formula, space group, system, functional, result, lab value
tetragonal ordered Hf₀.₅Ti₁.₅CN, I4/mmm, -, GFN1-xTB (tight binding), lowest optical phonon at the zone centre (negative if imaginary) 179.3 cm⁻¹, -
CsBeAs, P4/nmm, -, PBEsol, lowest optical phonon at the zone centre (negative if imaginary) 53.36 cm⁻¹, -
wurtzite BP, P63mc, -3.6% uniaxial strain along [0001], r²SCAN+D3(BJ), lowest optical phonon at the zone centre (negative if imaginary) 210.7 cm⁻¹; mean electronic relative permittivity 8.665; long-wavelength refractive index (mean over directions) 2.944; birefringence (extraordinary less ordinary index) 0.027, "unstrained BP (F-43m): refractive index = 3.34 (at 458 nm, 298 K, Brewster angle); unstrained BP (zincblende, F-43m): electronic permittivity = 8.6"
cubic GaIrNbLi, F4̄3m, -, PET-MAD-S 1.6+D3(BJ) (machine-learned potential), lowest optical phonon at the zone centre (negative if imaginary) 183.8 cm⁻¹; mean lattice thermal conductivity at 300 K 16.02 W/(m K); mean lattice thermal conductivity at 300 K with a single isotope of each element 16.29 W/(m K), -
Sc2InAl2N5, R-3m, -, r²SCAN, lowest optical phonon at the zone centre (negative if imaginary) 102.8 cm⁻¹; mean lattice thermal conductivity at 300 K 10.42 W/(m K); lattice thermal conductivity across the c axis at 300 K 12.47 W/(m K); lattice thermal conductivity along the c axis at 300 K 6.326 W/(m K); mean lattice thermal conductivity at 300 K with a single isotope of each element 10.43 W/(m K), -
tetragonal ordered RuRh₂In₂.₅Ga₀.₅, I4mm, +1% uniaxial strain parallel to [110], r²SCAN, lowest optical phonon at the zone centre (negative if imaginary) 71.58 cm⁻¹, -
tetragonal Ga₃BP₄, P4̄m2, -, MACE-MPA-0 (machine-learned potential), lowest optical phonon at the zone centre (negative if imaginary) 81.03 cm⁻¹, -
orthorhombic GaCo₅, Cmmm, -, MACE-MPA-0 (machine-learned potential), lowest optical phonon at the zone centre (negative if imaginary) 125.4 cm⁻¹, -
orthorhombic Fe₃Se, Cmcm, -, r²SCAN, lowest optical phonon at the zone centre (negative if imaginary) 86.01 cm⁻¹, -
beta-cristobalite SiO₂, I4̄2d, -, r²SCAN, lowest optical phonon at the zone centre (negative if imaginary) 140.3 cm⁻¹; mean lattice thermal conductivity at 300 K 11.35 W/(m K); lattice thermal conductivity across the c axis at 300 K 11.62 W/(m K); lattice thermal conductivity along the c axis at 300 K 10.82 W/(m K); mean lattice thermal conductivity at 300 K with a single isotope of each element 11.37 W/(m K), "SiO2 (P3121): thermal conductivity = 10.4 W/(m K) (single crystal, along c, 300 K, TPRC recommended value from compiled measurements); SiO2 (amorphous, fused silica (transparent)): thermal conductivity = 1.38 W/(m K); SiO2 (α): thermal conductivity = 6.8 W/(m K) (in the basal plane, 300 K)"
zircon-type VBiO₄, -, +2.25% (001) biaxial strain, r²SCAN, lowest optical phonon at the zone centre (negative if imaginary) 21.94 cm⁻¹, -
orthorhombic Ti₄N₄At₃Br, Fmm2, at the lattice parameters of Hf₄N₄At₃Br, r²SCAN+D3(BJ), lowest optical phonon at the zone centre (negative if imaginary) 37.59 cm⁻¹, -